{"compound": "NbWMo₂", "space_group": "Imm2", "method": "HSE06", "density of states within about 0.2 eV of the Fermi level [states/eV per atom]": 0.353, "mean Fermi velocity [10⁵ m/s]": 8.761}
{"compound": "magnesite (magnesium carbonate)", "space_group": "R3̄c", "system": "at 10 GPa", "expt.": "MgCO3 (R-3c) at ambient pressure: shear modulus 68 GPa (Voigt-Reuss-Hill average of ultrasonic constants), C12 76 GPa (Brillouin scattering); MgCO3 (magnesite, R-3c) at ambient pressure: Young's modulus 169.7 GPa, C11 259 GPa (298 K), C13 58.8 GPa (298 K)", "method": "r²SCAN", "shear modulus (Hill average) [GPa]": 89.31, "Young's modulus (Hill average) [GPa]": 227.4, "elastic constant C11 [GPa]": 349.9, "elastic constant C12 [GPa]": 112.6, "elastic constant C13 [GPa]": 101.9}
{"compound": "Cu2CrS4", "space_group": "P-42m", "method": "mTASK", "theoretical band gap [eV]": 0.47}
{"compound": "zinc metagermanate", "space_group": "Amm2", "system": "+0.8% uniaxial strain along [010]", "method": "r²SCAN", "lowest optical phonon at the zone centre (negative if imaginary) [cm⁻¹]": 62.20, "mean electronic relative permittivity": 3.114, "long-wavelength refractive index (mean over directions)": 1.765}
{"compound": "Ge₃Si₂C", "space_group": "P3m1", "method": "r²SCAN", "volume [Å³/atom]": 18.2}
{"compound": "Mg2TiAl", "space_group": "P4/mmm", "method": "r²SCAN", "formation energy [eV/atom]": -0.08}
{"compound": "Ag5Pd", "space_group": "R32", "system": "on the lattice of Ag5In", "method": "LDA", "density of states within about 0.2 eV of the Fermi level [states/eV per atom]": 0.293}
{"compound": "NaCl-type gallium(III) nitride", "system": "+1.5% biaxial strain in the (110) plane", "method": "GFN1-xTB (tight binding)", "lowest optical phonon at the zone centre (negative if imaginary) [cm⁻¹]": -55.72}
{"compound": "CdZn₃S₂Se₂", "space_group": "Amm2", "method": "WC", "theoretical smallest direct gap [eV]": 1.010}
{"compound": "CuBS₂", "space_group": "P2₁", "expt.": "CuBS2 (I-42d): optical gap 3.61 eV (at an unstated temperature, by diffuse reflectance, on a powder)", "method": "evGW0@PBEsol", "theoretical band gap [eV]": 1.63}
{"compound": "Zr₃VRu₄", "space_group": "Im3̄m", "method": "HSE06", "theoretical band gap [eV]": 0.00}
{"compound": "Sc₄PdNi₂Cu", "space_group": "R3̄m", "system": "+0.5% biaxial strain in the (10-10) plane", "method": "r²SCAN", "lowest optical phonon at the zone centre (negative if imaginary) [cm⁻¹]": 72.96}